orthorhombic Nb$_{4}$Ti [Fmmm, #69] / MACE-MPA-0 (machine-learned potential) (remark: without LO-TO splitting) / ω$_{max}$(Γ) 171 cm^-1
trigonal CoRh$_{5}$ [P-3m1, #164] / rVV10 (remark: without LO-TO splitting) / ω$_{max}$(Γ) 257 cm^-1
rhombohedral In$_{2}$Mg$_{3}$Ni$_{2}$ [R-3m, #166] / MACE-MPA-0 (machine-learned potential) (remark: without LO-TO splitting) / ω$_{max}$(Γ) 280 cm^-1
tetragonal CaGeLi$_{2}$Se$_{4}$ [I-42m, #121] / DFT (PBEsol) (remark: without LO-TO splitting) / ω$_{max}$(Γ) 378 cm^-1
tetragonal O$_{2}$Y$_{2}$Zr [I4/mmm, #139] / DFT (PBEsol) (remark: without LO-TO splitting) / ω$_{max}$(Γ) 567 cm^-1
KBrI6 [R-3m] / DFT-LDA (remark: doubtful: it relaxed to a cell whose proportions differ from the given one's by over 8%; without LO-TO splitting) / ω$_{max}$(Γ) 196 cm^-1
monoclinic C$_{3}$H$_{9}$Br$_{2}$IO [C2/c, #15] / DFT (PBEsol) (remark: without LO-TO splitting) / ω$_{max}$(Γ) 3097 cm^-1
tetragonal ordered MgSe$_{0.8}$Te$_{0.2}$ [I4/m, #87] / PET-OMAD-S+D3(BJ) (machine-learned potential) (remark: without LO-TO splitting) / ω$_{max}$(Γ) 299 cm^-1
rhombohedral MoNi$_{4}$ [R-3m, #166] / MACE-MPA-0 (machine-learned potential) (remark: without LO-TO splitting) / ω$_{max}$(Γ) 252 cm^-1
monoclinic Cl$_{3}$CuSn [Pm, #6] / MACE-MPA-0 (machine-learned potential) (remark: without LO-TO splitting) / ω$_{max}$(Γ) 249 cm^-1
Pt2NiAuAl6 [P3m1] / MACE-MPA-0 (machine-learned potential) (remark: without LO-TO splitting) / ω$_{max}$(Γ) 358 cm^-1
tetragonal Co$_{2}$CuHf$_{2}$ [P4/mbm, #127] / PET-OMat-S (machine-learned potential) (remark: without LO-TO splitting) / ω$_{max}$(Γ) 245 cm^-1
orthorhombic ordered Hg$_{0.2}$Cd$_{0.8}$S$_{0.6}$Se$_{0.4}$ [Imm2, #44] / PET-MAD-S 1.6 (machine-learned potential) (remark: without LO-TO splitting) / ω$_{max}$(Γ) 268 cm^-1
FrCu3S2 [P-3m1] / r2SCAN meta-GGA (remark: without LO-TO splitting) / ω$_{max}$(Γ) 431 cm^-1
rock-salt InN [Fm-3m, #225], -2.4% biaxial strain in the (001) plane, other dimensions held / DFT (PBEsol) (remark: without LO-TO splitting) / ω$_{max}$(Γ) 356 cm^-1 [experimental value: InN (F-43m): highest zone-centre phonon 457 cm⁻¹ (film, Raman scattering)]
tetragonal GeInLiS$_{4}$ [I-4, #82] / GAM (remark: without LO-TO splitting) / ω$_{max}$(Γ) 379 cm^-1
cubic Au$_{7}$Co [Fm-3m, #225] / DFT (PBEsol) (remark: not the ground state; without LO-TO splitting) / ω$_{max}$(Γ) 170 cm^-1
orthorhombic Ag$_{9}$Li [Pmmm, #47] / GFN1-xTB (tight binding) (remark: without LO-TO splitting) / ω$_{max}$(Γ) 210 cm^-1
tetragonal CaPd$_{2}$Pt [P4/mmm, #123] / DFT (PBEsol) (remark: without LO-TO splitting) / ω$_{max}$(Γ) 244 cm^-1
MgFe2B2 [I4/mmm] / HSE06 hybrid DFT (remark: not the ground state; doubtful; without LO-TO splitting) / ω$_{max}$(Γ) 529 cm^-1
rhombohedral Ag$_{3}$NbSeTe$_{3}$ [R3m, #160] / r2SCAN meta-GGA (remark: without LO-TO splitting) / ω$_{max}$(Γ) 279 cm^-1
tetragonal HfRu$_{3}$Ti [P4mm, #99] / PET-OMat-S (machine-learned potential) (remark: without LO-TO splitting) / ω$_{max}$(Γ) 242 cm^-1
MgTiBr6 [R-3] / DFT (PBEsol) (remark: without LO-TO splitting) / ω$_{max}$(Γ) 264 cm^-1
CoAg2Cu2Al5 [Cm] / PET-OMat-S (machine-learned potential) (remark: without LO-TO splitting) / ω$_{max}$(Γ) 360 cm^-1
tetragonal Cu$_{2}$MgS$_{4}$Si [I-42m, #121] / DFT (PBEsol) (remark: without LO-TO splitting) / ω$_{max}$(Γ) 499 cm^-1
orthorhombic Hg$_{5}$Se$_{5}$TeZn [Pmm2, #25] / SevenNet-l3i5 (machine-learned potential) (remark: without LO-TO splitting) / ω$_{max}$(Γ) 175 cm^-1
orthorhombic Au$_{3}$Li$_{3}$Mn$_{2}$ [Pmmm, #47] / HSE06 hybrid DFT (remark: not the ground state; without LO-TO splitting) / ω$_{max}$(Γ) 394 cm^-1
Zn6S3Se2Te [R3m] / Stillinger-Weber (force field) (remark: without LO-TO splitting) / ω$_{max}$(Γ) 448 cm^-1
monoclinic AlGaInSb$_{3}$ [Cm, #8], +1.5% uniaxial strain along [001] / HSE06 hybrid DFT (remark: without LO-TO splitting) / ω$_{max}$(Γ) 313 cm^-1
rhombohedral As$_{4}$In$_{7}$PSb$_{2}$ [R3m, #160] / PET-MAD-S 1.6 (machine-learned potential) (remark: without LO-TO splitting) / ω$_{max}$(Γ) 311 cm^-1
Nb8Si [I4/mmm] / MACE-MPA-0 (machine-learned potential) (remark: without LO-TO splitting) / ω$_{max}$(Γ) 309 cm^-1
orthorhombic Ba$_{2}$GaSb$_{2}$ [Cmc2$_{1}$, #36] / PET-MAD-S 1.6 (machine-learned potential) (remark: without LO-TO splitting) / ω$_{max}$(Γ) 158 cm^-1